| Crystal | Symmetry | System | Functional | Remark | Result | experiment |
|---|---|---|---|---|---|---|
| orthorhombic ordered SrMg0.5Zn0.5 | Cmmm, orthorhombic | - | HSE06 | - | average DOS within approximately ±0.4 eV of the Fermi level 0.697 states/eV per atom | - |
| orthorhombic CrPt2 | Immm, orthorhombic | - | HSE06 | not the ground state; doubtful | enthalpy of formation 0.2 eV/atom | - |
| tetragonal AgGaZr2 | P4/mmm, tetragonal | - | OFR2 | - | V/N 19 Å³/atom | - |
| monoclinic B2BaCdO6Sr | Cm, monoclinic | - | MACE-MPA-0 (machine-learned potential) | - | arithmetic mean of the Voigt and Reuss shear moduli 35.25 GPa; VRH-averaged elastic modulus E 91.84 GPa; isotropic Poisson ratio (VRH) 0.303; longitudinal wave speed c_L in a polycrystal 4.974 km/s; v_t (polycrystal) 2.647 km/s; Debye temperature derived from elastic moduli 368.4 K | - |
| Sr4Pt | P2/m | - | rev-vdW-DF2 | - | lowest optical phonon frequency at Γ (imaginary shown as negative) 39.51 1/cm | - |
| rhombohedral Au2InSb | R-3m, rhombohedral | - | r2SCAN | - | average DOS within approximately ±0.2 eV of the Fermi level 0.433 states/eV per atom; mean carrier speed at the Fermi energy 11.14 10⁵ m/s | - |
| 1T-VSe2 | P-3m1 | -1.6% biaxial strain in the (0001) plane | PBEsol | - | magnetic moment per atom 0.1 μB/atom | - |
| trigonal O2SSc2 | P-3m1, trigonal | - | HSE06+BSE | - | binding energy of the lowest Q = 0 exciton 0.359 eV; energy of the first bright exciton 3.793 eV; RI at 589 nm (incl. excitons) 2.529 | - |
| ilmenite NiO3Ti | - | -1.5% strain along the [0001] axis, no transverse cell relaxation | PBEsol+U | not the ground state | magnetic moment per atom 0.4 μB/atom | unstrained NiO3Ti (R-3): saturation moment per atom 0.446 μB (in a saturating field, 1.5 K, pulsed-field magnetisation) |
| monoclinic As2CdIn | P2/m, monoclinic | - | optB88-vdW | - | average DOS within approximately ±0.2 eV of the Fermi level 0.428 states/eV per atom; mean carrier speed at the Fermi energy 6.763 10⁵ m/s | - |
| tetragonal MoRu2Si | P4/mmm, tetragonal | - | r2SCAN | - | ρλ perpendicular to the c-axis 6.654 10⁻¹⁶ Ω m²; ρ_0λ along c 17.70 10⁻¹⁶ Ω m² | - |
| tetragonal NiPd2Ta | P4/mmm, tetragonal | -2.4% (001) biaxial strain | r²SCAN+SOC | - | magnetic moment per atom 0.2 μB/atom | - |
| orthorhombic In2S3 | Imm2, orthorhombic | -1% uniaxial deformation along [100] | SevenNet-l3i5 (machine-learned potential) | - | energy difference ΔE with respect to the unstrained lattice 0.467 meV/atom; uniaxial stress (tension positive) -0.540 GPa | - |
| monoclinic Pb2Se5Sn4Te | C2, monoclinic | - | PET-OMAD-S (machine-learned potential) | - | highest zone-center phonon frequency of the computed cell 135.9 1/cm; mixing enthalpy with respect to Immm PbSn2Te3 and Immm PbSn2Se3 5.111 meV/atom | - |
| tetragonal PbSe5Sn4 | I4/m, tetragonal | under 4 GPa pressure | MACE-MPA-0 (machine-learned potential) | - | lowest optical phonon frequency at Γ (imaginary shown as negative) 39.66 1/cm | - |
| SrTiSb | I4/mmm | +0.5% biaxial strain in the (110) plane | MACE-MPA-0 (machine-learned potential) | - | lowest optical phonon frequency at Γ (imaginary shown as negative) 72.23 1/cm | - |
| inverse Heusler Fe2CoSi | F-43m | +1.5% biaxial strain in the (001) plane | LDA | - | V/N 10 Å³/atom | - |
| MoAlGe | P3212 | - | HSE06 | - | lowest optical phonon frequency at Γ (imaginary shown as negative) 98.64 1/cm | - |
| trigonal F6PbW | P312, trigonal | - | PBEsol | doubtful: differences from other cells or methods may come from unequal k-meshes, smearings or other settings; without LO-TO splitting | highest-frequency Γ mode without LO–TO splitting 547 1/cm | - |
| orthorhombic Al4GeHfO10 | Amm2, orthorhombic | under 5 GPa pressure | PBEsol0+SOC | - | V/N 10 Å³/atom | - |
| cubic ordered Si0.75Ge0.25 | Fm-3m, cubic | in the Ga3Ge lattice | WC | doubtful: the k-mesh, or the interpolation on it, may be too coarse | average DOS within approximately ±0.2 eV of the Fermi level 0.474 states/eV per atom; mean carrier speed at the Fermi energy 13.30 10⁵ m/s | - |
| cubic CrFeW2 | Fm-3m, cubic | in the Ta2CrFe lattice | v2-sregTM | doubtful | mean carrier speed at the Fermi energy 3.037 10⁵ m/s | - |
| 3R-MoS2 | - | +1% uniaxial deformation along [0001] | r²SCAN+D3(BJ) | - | avg. transverse strain ε_T -0.042 % | - |
| CuAu-ordered AlCuSe2 | P-4m2, tetragonal | +1.6% uniaxial deformation along [110] | HSE06+D3 | - | V/N 22 Å³/atom | unstrained AlCuSe2 (I-42d): volume 21.54 Å³/atom (diffraction) |